With GGA-PBEsol, we obtain for a scandium-on-titanium substitution (next to 2 Ag, 4 Cu and 8 Ti) in tetragonal Ti2AgCu (space group P4mm) (substituted fraction x = 1/16) a lattice constant a of 3.166 angstrom, a unit-cell parameter c of 6.093 angstrom, a ⟨dNN⟩ (dopant site, 14-fold coordination) of 2.914 angstrom and a relative change in mean atomic volume of 1.061 %. With rev-vdW-DF2, we obtain for brucite-type H2NiO2 (with +0.75% equibiaxial strain applied parallel to (0001)) a lattice constant a of 3.166 angstrom and a unit-cell parameter c of 4.416 angstrom. As measured, unstrained H2NiO2 (P-3m1) has a = 3.117, c = 4.595 Å (powder, X-ray diffraction).